When a neutral Sc antisite on the As site in hexagonal ordered Sc5Sb1.5As1.5 [P-62m] (32-atom supercell, referenced to the pure elements) is calculated with PBEsol, the formation energy is 4.0 eV.
When a two-dimensional (2D) nanosheet of rhombohedral CdCl2 [R-3m] (thickness of 5 layers) is calculated with r2SCAN+D3(BJ), the E_vac − E_CBM is 4.0 eV.
We ran HSE06 on monoclinic Ni2Si2TiW [P21/m] (remark: doubtful: it includes the strain energy of another functional's geometry) and found that its E_f is -0.6 eV/atom.
When F substituting for N (site 1 of 2) in Mg3N2 [Ia-3] (1 in 16) is calculated with HSE06, the computed maximum bandgap in the neighbourhood of the Fermi energy is 1.436 eV and the computed energy separation between the highest filled and lowest empty states is 1.436 eV. When undoped Mg3N2 (Ia-3) is measured, the band gap is 2.8 eV.
When a substitutional Bi impurity at the Hg site in tetragonal AgCuHgSe4Si [I-4] (1 out of 4) is calculated with r2SCAN+D3(BJ) (remark: doubtful: the moment doesn't fit the electron count, so bands are partly filled on this k-mesh), the total magnetic moment per cell is 0.555 Bohr magnetons and the largest local spin magnetic moment μ_spin is 0.196 Bohr magnetons.
We ran r2SCAN+rVV10 on a neutral Cu interstitial defect in paraelectric ISSb (24-atom supercell, referenced to the pure elements) and found that its formation energy is 1.3 eV.
We ran r²SCAN on a substitutional Cd impurity at the Al site in AlCNb2 MAX phase (with 12.5% cadmium) and found that its unit cell dimension a is 3.111 Å, its unit cell dimension c is 14.05 Å, its average distance from the impurity site to the 12 nearest atoms is 3.020 Å and its ΔV_atom/V_atom is 1.166 %.
We ran PBEsol on the (001) face of monoclinic NiPd [C2/m] (film 4.3 angstroms in thickness) and found that its work function φ is 5.2 eV.
We ran r²SCAN on the (10-10) surface of SrPb2Te3 [P-3m1] (11.9 Å film) and found that its surface energy per unit area is 0.5 J/m².
When the (110) face of tetragonal PtSc2Sn [P4/mmm] (film 4.6 angstroms in thickness) is calculated with PBEsol, the electronic DOS in a window of about ±0.2 eV centered on the Fermi energy is 0.875 states/eV per atom.
We ran HISS on orthorhombic Ag10AlAu2Sn3 [Pmm2] (close dopant pair) and found that its electronic DOS in a window of about ±0.4 eV centered on the Fermi energy is 0.226 states/eV per atom.
We ran r²SCAN on the (11-20) face of trigonal CrMoW [P3m1] (film 8.6 angstroms in thickness) and found that its surface energy per unit area is 3.3 J/m².
When a substitutional Ge impurity at the P site (site 1 of 2) in monoclinic Al2P4Sr3 [C2/c] (1 out of 16) is calculated with PBEsol, the total magnetic moment per cell is 0.926 Bohr magnetons and the largest local spin magnetic moment μ_spin is 0.201 Bohr magnetons.
When a neutral vacancy on the O sublattice (site 1 of 2) in monoclinic Ac2MnO6Zn [C2/m] (30-atom supercell, referenced to the pure elements) is calculated with r2SCAN+rVV10 (remark: doubtful: it includes the strain energy of another functional's geometry), the formation energy is 4.7 eV.
When FeCo [Pmma] is calculated with EV93, the total magnetic moment per atom is 2.0 μB/atom. As measured, Fe0.5Co0.5 (Pm-3m) has a saturation moment per atom of 2.42 μB (magnetization).
When the (001) face of cubic CrF6La [Fm-3m] (film 12.6 angstroms in thickness) is calculated with PBEsol+U, the surface energy per unit area is 0.6 J/m².
We ran PBEsol+D3 on the (010) face of orthorhombic CdMgSSe [Pmc21] (film 7.2 angstroms in thickness) and found that its computed min. direct gap is 2.116 eV.
When a substitutional Pd impurity at the Au site in cubic AgAuMg2 [Fm-3m] (1 out of 16) is calculated with PET-OMat-S (machine-learned potential), the substitution energy is -0.2 eV.
We ran r²SCAN on a neutral vacancy on the Pd sublattice in rhombohedral PdTe [R3m] (30-atom supercell, Te-rich conditions) and found that its formation energy is 0.2 eV.
We ran r²SCAN on the (001) face of orthorhombic Ba2LaO3 [Immm] (film 11.5 angstroms in thickness) and found that its electronic DOS in a window of about ±0.2 eV centered on the Fermi energy is 0.337 states/eV per atom.
We ran r²SCAN on rhombohedral Cd3MgPt6Si2 [R3m] (remark: doubtful: the average over energy may be far from the value at the Fermi level itself, and can even change the other way) and found that its electronic DOS in a window of about ±0.4 eV centered on the Fermi energy is 0.251 states/eV per atom.
We ran PBEsol on triclinic As3N4O4Sb [P1] and found that its static dielectric constant ε0 is 8.
We ran optB88-vdW on a neutral H interstitial defect in trigonal B6TaTi2 [P-31m] (27-atom supercell, referenced to the pure elements) (remark: doubtful: it includes the strain energy of another functional's geometry) and found that its formation energy is 2.0 eV.
When the (010) face of orthorhombic Mn2O8WZr [Cmmm] (film 10.5 angstroms in thickness) is calculated with GAM (remark: not the ground state), the total magnetic moment per atom is 0.7 μB/atom.